Calculated properties

CAM-B3LYP gives Cd2Sn2PSb3 (C2, #5) ((001)-plane biaxial strain: -1.2%) (remark: doubtful: the gap is so narrow that the bands may be crossed or inverted) a calculated band gap of 0.02 eV.
DFT-PBEsol gives Na2MgI4 (Cmmm, #65) a density of 3.845 g/cm³, a mean distance to the nearest neighbour of 3.002 Å, a lattice constant a of 9.198 Å, a lattice constant b of 12.63 Å, a lattice constant c of 4.297 Å and a mean distance from the Na site to its 6 nearest neighbours of 3.160 Å.
DFT-PBEsol predicts that Mn2Co3Pt4Ni3 (P2/m) (+4.5% biaxial strain in the (001) plane, other dimensions held) has a magnetic moment of 1.38 μB per atom.
PBEsol+DMFT predicts that MoVTe4 (P-3m1, #164) (+2% biaxial strain parallel to (0001), zero out-of-plane strain) has a largest lasting moment of a d shell in the paramagnet of 0.849 μB, a largest instantaneous moment of a d shell of 2.034 μB and a mass enhancement of the quasiparticles of 1.819.
PET-OMat-S (machine-learned potential) predicts that CrPt7 (Fm-3m) has a volume of 15.3 Å³ per atom.
PBEsol+DMFT predicts that Co2Ag3Ir3 (Amm2, #38) (constrained to the Co2Ag3Cu3 lattice) has a largest lasting moment of a d shell in the paramagnet of 0.645 μB, a largest instantaneous moment of a d shell of 1.595 μB and a mass enhancement of the quasiparticles of 1.508.
DFT-r2SCAN predicts that TiSi4C5 (R3m, #160) has a formation energy of -0.30 eV per atom.
r²SCAN+D3(BJ) predicts that Sc2GeAt2 (R-3m, #166) has a volume of 29.7 Å³ per atom.
DFT (LDA) gives MoSn3Te8 (P3m1, #156) (remark: doubtful) a density of states within about 0.4 eV of the Fermi level of 0.709 states/eV per atom and a largest spin moment on one atom of 1.471 μB.
DFT-HSE06 predicts that wurtzite-kesterite Ag2ZnSiS4 (+1.5% [001] uniaxial strain) has a volume of 21.2 Å³ per atom.
PET-MAD-S 1.6 (machine-learned potential) predicts that CaYCu4 (F-43m, #216) (remark: without LO-TO splitting) has a highest zone-center phonon of 207 cm⁻¹.
DFT-PBEsol gives IrSi2 (Fm-3m, #225) an elastic constant C44 of 35.59 GPa, a Poisson's ratio (Hill average) of 0.440, a longitudinal speed of sound in a polycrystal of 5.034 km/s, a transverse speed of sound in a polycrystal of 1.643 km/s and an elastic Debye temperature of 224.5 K.
AM05 predicts that ScInGaAlAs4 (Pm, #6) (under 2 GPa pressure) has an electron effective mass of 0.11 electron masses.
DFT-HSE06 gives pyrite-type GeN2 a lattice constant a of 4.657 Å, a density of 6.621 g/cm³, a mean distance to the nearest neighbour of 1.628 Å, a shortest distance from Ge to its first shell of neighbours of 2.001 Å and a longest distance from Ge to its first shell of neighbours of 2.001 Å. Measurements on it find a = 4.67 Å.
DFT (LDA) gives NiAl3 (P63/mmc) (on the lattice of IrAl3) a density of states within about 0.2 eV of the Fermi level of 0.540 states/eV per atom.
HSE06+D3 gives Ga4Al4Se7S (P3m1, #156) (under 3 GPa pressure) a change in volume of -8.934 %.
r²SCAN+rVV10 gives cubic double perovskite Ba2UZnO6 ((001)-plane biaxial strain: +3%) an energy relative to the unstrained cell of 12.56 meV/atom and a mean in-plane stress, positive in tension of 4.282 GPa.
SevenNet-0 (machine-learned potential) gives W3MoSe2Te6 (P3m1, #156) (remark: doubtful: it includes the strain energy of another functional's geometry) a formation energy of -0.31 eV per atom.
DFT-r2SCAN predicts that RuAg3Co2 (P3m1) has a formation energy of 0.25 eV per atom.
HSE12s predicts that Au5SnAs2 (Immm, #71) has a calculated band gap of 0.00 eV.
WC predicts that TlVF8 (Amm2) (-1% uniaxial strain along [001]) has a hole mass (harmonic mean over directions) of 0.981 m_e.
GLLB-SC gives LiH3N3C3Se3Cl (R3m, #160) a calculated band gap of 2.23 eV.
optB88-vdW gives Pb3GeSe4 (R-3m, #166) (remark: doubtful: it includes the strain energy of another functional's geometry) a formation energy of -0.55 eV per atom.
DFT-r2SCAN gives Sc2GeO5 (C2/c, #15) (+1% [010] uniaxial strain) a lattice constant a of 10.88 Å, a lattice constant b of 10.60 Å, a lattice constant c of 10.62 Å, a density of 3.952 g/cm³, a mean distance to the nearest neighbour of 1.867 Å and a shortest distance from Sc to its first shell of neighbours of 2.043 Å.
DFT-HSE06 gives Sc4AsSe3 (I4/mmm, #139) a density of states within about 0.2 eV of the Fermi level of 0.371 states/eV per atom, a shear modulus (Hill average) of 50.06 GPa, a Young's modulus (Hill average) of 126.5 GPa, an elastic constant C11 of 209.3 GPa, an elastic constant C12 of 35.53 GPa and an elastic constant C13 of 33.16 GPa.
DFT-HSE06 predicts that YLuCr2O8 (I-4m2) (spins ferromagnetic) has a largest spin moment on one atom of 0.999 μB.
PET-OMAD-S (machine-learned potential) predicts that Tl2ZnS2 (Ibam, #72) has a volume of 25.2 Å³ per atom.
DFT-PBEsol predicts that La2PdCdSb2O2 (P-4m2, #115) has a density of states within about 0.2 eV of the Fermi level of 0.309 states/eV per atom.
rSCAN predicts that wurtzstannite Cu2ZnSiSe4 (remark: doubtful: it includes the strain energy of another functional's geometry) has a formation energy of -0.49 eV per atom.
DFT-r2SCAN gives In7PAs4Sb2 (R3m) (+3% biaxial strain in the (10-10) plane) a volume of 31.1 Å³ per atom.
r²SCAN+D3(BJ) predicts that C4H5F2NO2 (P2_1/c, #14) (under 1.5 GPa pressure) has an electron effective mass of 3.04 electron masses.
r²SCAN+D3(BJ) gives beta-acetonitrile (C2H3N) a volume of 9.5 Å³ per atom. When C2H3N (Cmc21) is measured, the volume is 10.74 Å³/atom (206 K, diffraction).